With DFT-PBEsol, we obtain for CoAl2 (Fddd) a V/N of 13.6 Å^3/atom.

Calculations on Ca5OTe4 (I4/mmm) with PBE+D3 yield a V/N of 29.0 Å^3/atom.

With DFT (LDA), we obtain for tetradymite-type Sb2SeTe2 (R-3m) a V/N of 29.5 Å^3/atom. Experiment gives it a volume of 30.32 Å³/atom (302 K, diffraction).

Calculations on HfSi2O6 (C222) (+1% uniaxial strain parallel to [010]) with MACE-MPA-0+D3(BJ) (machine-learned potential) yield a V/N of 16.9 Å^3/atom.

Calculations on YScAlN3 (Imm2) with MACE-MPA-0 (machine-learned potential) yield a V/N of 11.7 Å^3/atom.

Calculations on ordered SnS0.2Te0.8 (I4/mmm) (under 1.5 GPa) with PET-MAD-S 1.6 (machine-learned potential) yield a V/N of 30.0 Å^3/atom.

With AM05, we obtain for YIn2AlO6 (R3) a V/N of 12.0 Å^3/atom.

With DFT-PBEsol, we obtain for HfSiO4 (F-43m) (ε_biax = -0.75% in the (001) plane) a V/N of 22.8 Å^3/atom. Experimentally, unstrained HfSiO4 (I41/amd) has a volume of 10.73 Å³/atom (diffraction).

Calculations on zircon-type ScPO4 (I41/amd) (+1.5% uniaxial strain along [110]) with PET-OMat-S (machine-learned potential) yield a V/N of 10.9 Å^3/atom. Measurements on unstrained ScPO4 (I41/amd) find a volume of 10.50 Å³/atom (diffraction).

With rigid-ion Morse (force field), we obtain for ordered Sn0.25Ge0.25Si0.5O2 (Imm2) (under 5 GPa) a V/N of 9.4 Å^3/atom.

With PET-OMat-S (machine-learned potential), we obtain for Ag2ThN2 (P-3) (under 6 GPa) a V/N of 15.4 Å^3/atom.

Calculations on NiBi2SiO6 (R3) with DFT-PBEsol yield a V/N of 11.1 Å^3/atom.

Calculations on cubic K2TeCl6 (Fm-3m) with DFT-r2SCAN yield a V/N of 29.0 Å^3/atom. Experiment gives it a volume of 28.96 Å³/atom (diffraction).

With PW91, we obtain for δ-NbN a V/N of 11.1 Å^3/atom. Experiment gives it a volume of 10.50 Å³/atom (diffraction).

Calculations on In8TeSeS6 (Cm) (-1% biaxial strain in the (010) plane) with DFT-PBE yield a V/N of 27.3 Å^3/atom.

Calculations on Ge2Sc2Te5 (P3m1) with rev-vdW-DF2 yield a V/N of 28.6 Å^3/atom.

Calculations on MoGa4 (Immm) with DFT-PBE yield a V/N of 17.8 Å^3/atom.

Calculations on ReMoO6 (Imma) (under 4.5 GPa) with CHGNet 0.3.0 (machine-learned potential) yield a V/N of 13.7 Å^3/atom.

With PET-MAD-S 1.6 (machine-learned potential), we obtain for ordered Hf0.25Ti0.75O2 (Immm) (ε_biax = +1.2% in the (001) plane) a V/N of 11.2 Å^3/atom.

With PET-OMat-S (machine-learned potential), we obtain for Pb3SiGe4 (P3m1) a V/N of 30.4 Å^3/atom.

With EAM (force field), we obtain for L1₀-ordered AuAg (+3% uniaxial strain parallel to [100]) a V/N of 16.9 Å^3/atom.

Calculations on Bi2Te2Se (R-3m) (ε_biax = -4.5% in the (0001) plane) with DFT (LDA) yield a V/N of 30.3 Å^3/atom.

With DFT-PBE, we obtain for HfNbS4 (P-4m2) a V/N of 19.5 Å^3/atom.

Calculations on fluorite-type PtSn2 (Fm-3m) with DFT-r2SCAN yield a V/N of 22.7 Å^3/atom. Experimentally, it has a volume of 22.25 Å³/atom (diffraction).

With SevenNet-l3i5 (machine-learned potential), we obtain for Co3Ni5Si8 (Pm) (-2% uniaxial strain parallel to [001]) a V/N of 12.0 Å^3/atom.

Calculations on hcp Pb (P63/mmc) with DFT-PBE yield a V/N of 31.7 Å^3/atom. Measurements on it find a volume of 29.31 Å³/atom (diffraction).

With revPBE+D3(BJ), we obtain for RbCuO (I4/mmm) (initialized in the I-4m2 phase) a V/N of 21.4 Å^3/atom. As measured, it has a volume of 22.04 Å³/atom (diffraction).

Calculations on ScBi2AlO6 (R3) (ε_biax = +2% in the (0001) plane) with DFT-PBE yield a V/N of 13.2 Å^3/atom.

Calculations on CoCrSi2 (P21) with MACE-MPA-0 (machine-learned potential) yield a V/N of 11.6 Å^3/atom.

Calculations on TlPbI3 (Pm-3m) with DFT-PBE yield a V/N of 51.1 Å^3/atom. In the lab, TlPbI3 (Cmcm) shows a volume of 40.81 Å³/atom (diffraction).

Calculations on Y3Ag4 (R-3) with PET-OMat-S (machine-learned potential) yield a V/N of 23.4 Å^3/atom.

Calculations on Co2ZrSi6 (P-3m1) with DFT-PBEsol yield a V/N of 14.5 Å^3/atom.